Computed values

With GW (G0W0@PBE), we obtain for the CoPTe (010) surface (Pca2₁, #29) (film thickness 17.4 Å) a calculated lowest direct band-gap energy E_dir of 0.899 eV.
Calculations on the CsAc₂F₇ (100) surface (Cmmm, #65) (film thickness 3.9 Å) with DFT-HSE06 yield a calculated lowest direct band-gap energy E_dir of 6.924 eV.
In the lab, Ag2HgI4 (I-4) shows a band gap of 2.45 eV (nanostructure, diffuse reflectance). Calculations on Ag₂HgI₄ (I4̄2m, #121) with DFT-HSE06 yield a calculated lowest direct band-gap energy E_dir of 2.357 eV.
Calculations on the KICl₂ (112̄0) surface (P6₃/mmc, #194) (film thickness 12.5 Å) with SCAN+rVV10 yield a calculated lowest direct band-gap energy E_dir of 2.291 eV.
Calculations on a nanosheet of ordered ZrSe₀.₅Te₁.₅ (P3̄m1, #164) (1-layer slab) with HISS (remark: doubtful) yield a calculated lowest direct band-gap energy E_dir of 0.313 eV.
With PBEsol+D3(BJ), we obtain for Ga₂SiS (I4̄2d, #122) a calculated lowest direct band-gap energy E_dir of 1.309 eV.
In the lab, NaVO3 (C2/c) shows a band gap of 3.1 eV (powder, 295 K, diffuse reflectance). With DFT-PBEsol, we obtain for α-NaVO₃ (C2/c, #15) a calculated lowest direct band-gap energy E_dir of 3.288 eV.
With DFT-HSE06, we obtain for NaScGe₂O₆ pyroxene a calculated lowest direct band-gap energy E_dir of 5.686 eV.